Computed values

| compound | space group | case | theory | remark | calculated band gap [eV] | measured |
|---|---|---|---|---|---|---|
| KRb3Pd2O4 | Cm, No. 8 | - | PBEsol | - | 1.24 | - |
| GeSiO4 | Cc, No. 9 | - | DD-r²SCANH | - | 9.42 | - |
| BeO | F-43m | - | DD-RSH-CAM | - | 10.92 | BeO (P63mc): band gap = 10.4 eV |
| CsRb2K2H5 | C2/m, No. 12 | - | HSE12s+SOC | - | 3.76 | - |
| CsRb2MgCl5 | Immm, No. 71 | - | PBEsol | - | 4.68 | - |
| Hf6TeSe3 | Amm2, No. 38 | - | HSE06 | - | 0.00 | - |
| AgIn3Sb2Te2 | P-4m2, No. 115 | +3% biaxial strain in the (001) plane | BLYP | - | 0.00 | - |
| AgGaP2Se6 | C2, No. 5 | - | HLE17 | - | 1.01 | AgGaP2Se6 (α, orthorhombic, Pbca): band gap = 2.6 eV |
| GaBNAs | P-6m2, No. 187 | - | LC-ωPBE | - | 4.17 | - |
| NiAs-type IrSb | - | - | HSE03 | - | 0.00 | - |
| L10 CoPt | P4/mmm | -2.4% uniaxial strain along [110] | HSE06 | - | 0.00 | unstrained CoPt (phase not stated): band gap = 0 eV (metallic, no gap) |
| 2H-WS2 | P63/mmc | +4.5% shear strain between [0001] and [1-100] | MN12-SX | - | 1.61 | WS2 (layered van der Waals crystal, P63/mmc): band gap = 1.4 eV (300 K, ionic liquid-gated ambipolar transistor transfer curves) |
| Hf2NiGa3 | R-3m, No. 166 | - | LAK | - | 0.00 | - |
| Zn2GaAl2 | P-3m1 | - | optB88-vdW | - | 0.00 | - |
| In2TeS4 | C2/m, No. 12 | -2.25% biaxial strain in the (001) plane | HSE06+D3 | - | 1.88 | - |
| GePtO4 | Cmmm, No. 65 | - | TASK | doubtful: so small a gap may close between the k-points | 0.05 | - |